Simulation summary

Ir₂AgAuSn₈ (#139), shear strain of +6.75% between the [001] and [100] directions
functional: hybrid DFT (HSE06)
calculated band gap: 0.00 eV

half-Heusler TiFeTe
functional: GW (G₀W₀@r²SCAN)
calculated band gap: 1.15 eV

Mg2HgZn2Te5 (R3m), at 2 GPa
functional: MN12-SX
calculated band gap: 1.55 eV

Mo₃RuCN₃ (#6)
functional: DFT (r2SCAN)
calculated band gap: 0.00 eV

Sr₃OS₂ (#164)
functional: hybrid DFT (HSE06)
calculated band gap: 3.46 eV

Sc₂GaN₃ (#15)
functional: DFT (LDA)
calculated band gap: 0.84 eV

elpasolite K₂LiAlH₆
functional: DD-PBE0
calculated band gap: 4.63 eV

Lu3BiO4Br4 (I4mm)
functional: HSE06+D3(BJ)
calculated band gap: 4.20 eV

monoclinic Cu2GeS3 (Cc)
functional: rVV10+U
calculated band gap: 0.65 eV
measured: band gap = 1.65 eV (powder, 295 K, quantum-efficiency edge)

triclinic Mg₂V₂O₇, (010)-plane biaxial strain: -2%
functional: DD-r²SCANH
calculated band gap: 5.42 eV

Hf₃N₄ (#166)
functional: hybrid DFT (HSE06)
calculated band gap: 2.00 eV
measured: Hf3N4 (I-43d): band gap = 2.05 eV (soft X-ray absorption and emission spectroscopy)

cubic antiperovskite Ca₃GeO (#221), under an applied pressure of 8 GPa
functional: B3PW91
calculated band gap: 0.00 eV
measured: Ca3GeO (Imma) at ambient pressure: band gap = 0.8 eV (powder, diffuse reflectance)

CsVTe₂ (#15)
functional: hybrid DFT (HSE06)
calculated band gap: 0.66 eV

hexagonal close-packed Ar
functional: evGW0@r²SCAN
calculated band gap: 14.05 eV
measured: Ar (solid): band gap = 14.2 eV (ionization to conduction band bottom)

V₂Co₃ (#139), under an applied pressure of 4 GPa
functional: DFT-PBEsol
calculated band gap: 0.00 eV

PtPdAg4 (Pmmm)
functional: PBEsol+SOC
calculated band gap: 0.00 eV

InAl2BN4 (P-42m), +2.4% uniaxial strain along [001]
functional: DD-PBE0
calculated band gap: 3.44 eV

Fe3Ge (Pm-3m), -3% uniaxial strain along [111], other dimensions held
functional: hybrid DFT (HSE06)
calculated band gap: 0.00 eV

BAl₄As₄Sb (#44)
functional: hybrid DFT (HSE06)
calculated band gap: 1.06 eV

Au₂ZnSiTe₄ (#82)
functional: GW (G₀W₀@r²SCAN)
calculated band gap: 0.57 eV

VRh3 (R-3m)
functional: HSE12s
calculated band gap: 0.00 eV

Ti₂Ge₅C₇ (#160)
functional: r²SCAN0
calculated band gap: 2.20 eV

Na2HgSiS2Se2 (Fmm2)
functional: HISS+SOC
calculated band gap: 2.17 eV

In5Al2As4Bi3 (R3m), on the lattice of In5Al2As4Sb3
functional: MGGAC
calculated band gap: 0.00 eV

L12 VPt₃, ε = +3% along [001], all other strain components zero
functional: PBEsol+DMFT
calculated band gap: 0.00 eV

NaSr₂InI₂Br₄ (#1)
functional: DD-r²SCANH
calculated band gap: 5.28 eV

β-AuSe, +0.5% [001] uniaxial strain
functional: r²SCAN+D3(BJ)
calculated band gap: 0.00 eV
measured: unstrained AuSe (α, C2/m): band gap = 0.6 eV (bulk)

Bi₂Se₃ (#167)
functional: hybrid DFT (HSE06)
calculated band gap: 1.10 eV
measured: Bi2Se3 (R-3m): band gap = 0.3 eV (298 K)

ZrTi₃C₂S₂ (#156)
functional: hybrid DFT (HSE06)
calculated band gap: 0.00 eV

BiSb₃SSeTe₄ (#8)
functional: HSE06+D3(BJ)
calculated band gap: 0.86 eV

YInGaAlN₄ (#6)
functional: HISS
calculated band gap: 3.07 eV

Ti₃Pt₄ (#139), +0.8% [100] uniaxial strain
functional: HSEsol
calculated band gap: 0.00 eV